monoclinic Ag2KRb3Sb2 (space group Pm, monoclinic), Te_Sb defect (site 2 of 2), 1 out of 8; TASK; computed widest gap near the Fermi level: 1.526 eV; computed gap between filled and empty levels: 0.152 eV
EuOBr (space group P4/nmm), (101) surface, 10.6 Å film; HSE; net moment: 2.00 μB per atom
cubic Hf6InSb (space group Pm-3, cubic); vdW-DF2; density of states within about 0.4 eV of the Fermi level: 1.178 states/eV per atom
cubic Cu5Sc (space group F-43m, cubic), Ti_Sc defect, 1 out of 4; HSE; substitution energy: 1.14 eV
(0001)-oriented 9R Li surface, slab thickness = 5.0 Å; GGA-PBEsol; surface energy: 0.53 J/m²
Ruddlesden-Popper O4Sr2Ti (space group I4/mmm, tetragonal); HSEsol; computed band gap: 3.45 eV [measured: band gap 3.33 eV (Ruddlesden-Popper n=1 layered perovskite, tetragonal, powder, UV-Vis diffuse reflectance)]
(11-20)-oriented hexagonal AsCNbTi surface (space group P-6m2, hexagonal), slab thickness = 6.5 Å; PET-MAD-S 1.6 (machine-learned potential); surface energy: 2.39 J/m²
Hf3W3C4Si2 (space group P3m1), neutral Hf vacancy (site 3 of 3), 48-atom cell; r²SCAN (remark: doubtful: the cells may differ in a second way, such as a distortion that only some of them made, so their differences needn't come from the stated change); density of states within about 0.4 eV of the Fermi level: 0.376 states/eV per atom
monoclinic Ba2O7Si2Zn (space group C2/c, monoclinic), Rb_Ba defect, 25% Rb-doped; PBEsol0 (remark: doubtful: the cell isn't fully relaxed); computed widest gap near the Fermi level: 4.818 eV; computed gap between filled and empty levels: 1.675 eV; net spin moment of the cell: 1 μB; largest spin moment on one atom: 0.497 μB
Mg5S4Se (space group I4/mmm), (100) surface, 5.6 Å film; GGA-PBEsol; ionization potential: 4.10 eV
(101)-oriented tetragonal rutile O2V surface, slab thickness = 9.5 Å; r²SCAN; work function: 5.15 eV [measured: O2V (P21/c): work function 4.81 eV]
Mg3Au2Zn2 (space group Cmmm), neutral H interstitial, 28-atom cell; r²SCAN; largest shift of a host atom: 0.069 Å
tetragonal BeSe (space group P4/nmm, tetragonal), H_i^0 defect, 64-site supercell; rVV10; net spin moment of the cell: 1 μB; largest spin moment on one atom: 0.606 μB
monoclinic As2B3Ga2N3 (space group Cm, monoclinic), Ge_As defect (3-fold site), 25% Ge-doped; r2SCAN-L; density of states within about 0.4 eV of the Fermi level: 0.042 states/eV per atom
(0001)-oriented rhombohedral Au surface (space group R-3m, rhombohedral), slab thickness = 21.4 Å; rev-vdW-DF2 (remark: doubtful: it includes the strain energy of another functional's geometry); surface energy: 1.08 J/m² [measured: Au (Fm-3m): mean surface energy 1.4 J/m² (solid-vapor)]
Al2Au2Cu3, slab cut parallel to the (001) plane, approximately 13 Å thick, indexed in the ordered unit cell, with In on the outermost Al sites; GGA-PBEsol; density of states within about 0.2 eV of the Fermi level: 0.323 states/eV per atom
KInTe2 (space group I4/mcm), (100) surface, 4.3 Å film; GGA-PBEsol; ionization potential: 5.51 eV
YAuBi2 (space group P4/mmm), neutral Au-on-Y antisite, 32-atom cell; HSE; density of states within about 0.4 eV of the Fermi level: 0.427 states/eV per atom
hexagonal AsC2SnTa4 (space group P-6m2, hexagonal), Sn_As^0 defect, 32-site supercell; HSE; density of states within about 0.4 eV of the Fermi level: 0.327 states/eV per atom
hexagonal CNbRuZr (space group P-6m2, hexagonal), Ta_Nb defect, 1 out of 8; HSE; substitution energy: -0.21 eV
(11-20)-oriented hexagonal CoFe2 surface (space group P-6m2, hexagonal), slab thickness = 6.1 Å; GGA-PBEsol (remark: doubtful); net moment: 1.60 μB per atom
trigonal AuPt2Zn7 (space group P3m1, trigonal); SevenNet-0 (machine-learned potential); energy of formation: -0.30 eV per atom
monoclinic AlGe4Pb2SnTi8 (space group C2/m, monoclinic); HSE12 (remark: doubtful: it relaxed to a cell whose proportions differ from the given one's by over 8%); computed band gap: 0.00 eV
rhombohedral Au6Cu7 (space group R-3m, rhombohedral); EAM (force field); elastic constant C11: 234.4 GPa; elastic constant C12: 169.0 GPa; elastic constant C13: 157.8 GPa; elastic constant C33: 322.5 GPa; elastic constant C44: -46.67 GPa
(11-20)-oriented hexagonal Br3NiRb surface (space group P63/mmc, hexagonal), slab thickness = 10.9 Å; r²SCAN (remark: not the ground state); largest spin moment on one atom: 1.550 μB
(100)-oriented orthorhombic AlInO3 surface (space group Pnma, orthorhombic), slab thickness = 7.9 Å; HSE; ionization potential: 7.65 eV
Na3H2I, (100) film, about 9 Å thick (on the ordered crystal's own axes); GGA-PBEsol; lattice constant a: 4.692 Å; lattice constant b: 11.93 Å; height between the outermost atoms: 6.579 Å
orthorhombic Nb2TaW5 (space group Cmcm, orthorhombic); r²SCAN; volume: 16.6 Å³ per atom
(010)-oriented orthorhombic C5Ta3W2 surface (space group Immm, orthorhombic), slab thickness = 6.6 Å; HSE; work function: 3.65 eV
YSi2 (space group P6/mmm), Li substituting for Si, 1 in 16; r²SCAN; substitution energy: -1.13 eV
PbO2 (space group Pnma), S substituting for O (4-fold site), 6.25% S; r²SCAN; lattice constant a: 9.004 Å; lattice constant b: 3.453 Å; lattice constant c: 5.686 Å; mean distance from the doped site to its 4 nearest neighbours: 2.620 Å; change in volume per atom: 9.822 %
rhombohedral Au2Mg4Sn (space group R-3m, rhombohedral); OFR2; density of states within about 0.4 eV of the Fermi level: 0.328 states/eV per atom